## hafnium zirconium tantalum sulfide HfZrTaS6 in P3m1, no. 156, chromium substituting for tantalum, 1 in 4
r2SCAN results
DOS near E_F (about ±0.4 eV): 0.223 states/eV per atom
spin polarization near the Fermi level: 9.44 %
highest spin magnetic moment among all atomic sites: 2.937 Bohr magnetons

## AlGa2NP2 in Cm, no. 8, neutral phosphorus self-interstitial, 36-atom cell
HSE06 results
theoretical widest gap in the density of states around E_F: 0.533 eV
theoretical occupied-unoccupied gap: 0.000 eV

## MgHg2Zn2Te5 in Cm, neutral Hg-on-Zn antisite (site 1 of 2), 30-atom cell, from the pure elements
HSE06 results
remark: doubtful: it includes the strain energy of another functional's geometry
formation enthalpy: 0.61 eV

## intermetallic Li5ZnCu in C2, no. 5
HSE12 results
V/N: 15.9 Å3/atom

## La2Au3GaAl4 in C222, Lu substituting for La, 1 in 6
SCAN+rVV10 results
remark: doubtful: it includes the strain energy of another functional's geometry
ΔE_sub: 0.93 eV

## cobalt aluminum silicide Co4Al5Si in C2/m, no. 12
HSE06 results
DOS near E_F (about ±0.2 eV): 0.386 states/eV per atom

## CuAu-I-type MnPt
r2SCAN results
remark: doubtful: the run may have ended in a false, metastable or unconverged electronic or spin state
DOS near E_F (about ±0.4 eV): 0.345 states/eV per atom
highest spin magnetic moment among all atomic sites: 4.114 Bohr magnetons
experiment: ordered moment = 4.3 μB (powder, for Mn, 295 K, neutron diffraction)

## La3YO6 in R-3, P substituting for O (site 1 of 2), 1 in 24
DD-r²SCANH results
remark: doubtful
theoretical widest gap in the density of states around E_F: 2.659 eV

## Co in P6/mmm, (11-20) surface, 9.7 Å film
r2SCAN results
work function φ: 4.91 eV
experiment: Co (P63/mmc): work function = 4.97 eV (measured in UHV)

## hafnium zirconium niobium sulfide HfZr2NbS8 in C2/m, no. 12
rev-vdW-DF2 results
DOS near E_F (about ±0.4 eV): 0.322 states/eV per atom

## HgMg3SSe3 in Pm, no. 6
r2SCAN results
theoretical E_g: 1.86 eV

## TiNb2CN2 in I4/mmm, (110) surface, 8.7 Å film
HISS results
theoretical E_g: 0.00 eV

## ordered In0.2Ga0.8Sb in I-4, no. 82, (100) slab, 9.8 Å film
HSE06 results
CBM depth below vacuum: 3.82 eV

## Ta4AuC3 in P63/mmc
vdW-DF3-opt1 results
DOS near E_F (about ±0.4 eV): 0.393 states/eV per atom

## intermetallic SrIr2Zn in R-3m, no. 166
r2SCAN results
a: 4.415 Å
c: 16.20 Å

## dirubidium manganese tetrachloride in I4/mmm, no. 139, oxygen substituting for chlorine (next to 1 Mn), 1 in 16
r²SCAN+rVV10 results
remark: doubtful: it includes the strain energy of another functional's geometry
ΔE_sub: 1.61 eV

## BaSrZn2SiSn in P3m1, no. 156, (11-20) slab, 4.4 Å film
PBEsol results
E_vac − E_VBM: 3.13 eV

## Ti2Hf2GeSi7 in C2, no. 5
vdW-DF3-opt2 results
DOS near E_F (about ±0.4 eV): 0.340 states/eV per atom

## Hg2AgBSe4 in I-4, no. 82, (100) slab, 11.5 Å film
HSE12 results
theoretical smallest valence-to-conduction band gap at the same k-point: 1.589 eV

## Ti5GaSb2 in I4/mcm
PBEsol results
DOS near E_F (about ±0.4 eV): 0.903 states/eV per atom
G_VRH: 72.01 GPa
E_VRH: 182.5 GPa
elastic stiffness constant C11: 251.0 GPa
elastic stiffness constant C12: 98.34 GPa
elastic stiffness constant C13: 66.36 GPa

## calcium nickel ruthenium germanide CaNiRuGe2 in I-4m2, no. 119, (100) slab, 8.0 Å film
r²SCAN+rVV10 results
work function φ: 4.22 eV

## SbN2Te2 in P-1, no. 2, neutral antimony monovacancy, 35-atom cell, from the pure elements
MACE-MPA-0 (machine-learned potential) results
remark: doubtful: it includes the strain energy of another functional's geometry
formation enthalpy: 0.26 eV

## Hf2ZnAl3 in R-3m
LDA (VWN) results
theoretical E_g: 0.00 eV

## AlIn4P4Sb in I-4m2, no. 119
PET-OMat-S (machine-learned potential) results
min. optical phonon freq. at Γ (imag. as negative): 35.96 cm⁻¹

## Ga2CuAsSe2 in Cmc21, no. 36, (010) slab, 6.8 Å film
vdW-DF results
remark: doubtful: it includes the strain energy of another functional's geometry
surface energy σ: 0.29 J/m^2

## intermetallic MgPt2Al in I4/mmm, no. 139, (100) slab, 8.2 Å film
PET-OMat-S (machine-learned potential) results
surface energy σ: 1.28 J/m^2

## Al3GaB2P6 in C2, no. 5
PBEsol results
theoretical widest gap in the density of states around E_F: 0.695 eV
theoretical occupied-unoccupied gap: 0.695 eV

## TlHf2C MAX phase, (10-10) slab, 5.7 Å film
r2SCAN results
average nearest-neighbor distance: 2.455 Å
vertical distance between the film's topmost and bottommost nuclei: 7.293 Å
shortest interatomic contact: 2.194 Å

## lutetium polonide in Fm-3m, no. 225
r2SCAN results
V/N: 29.9 Å3/atom
experiment: volume = 29.20 Å³/atom (diffraction)

## δ1-molybdenum mononitride
PBEsol+DMFT results
maximum PM-phase persistent d-shell moment: 0.095 Bohr magnetons
instantaneous d-shell moment (maximum over sites): 1.698 Bohr magnetons

## intermetallic CaCu4In in F-43m, no. 216
HISS results
DOS near E_F (about ±0.4 eV): 0.299 states/eV per atom

## ordered Sn0.25Ge0.75Se2 in C2, no. 5, iodine substituting for selenium (site 4 of 4), 1 in 24
vdW-DF3-opt2 results
remark: doubtful: it includes the strain energy of another functional's geometry
ΔE_sub: 0.46 eV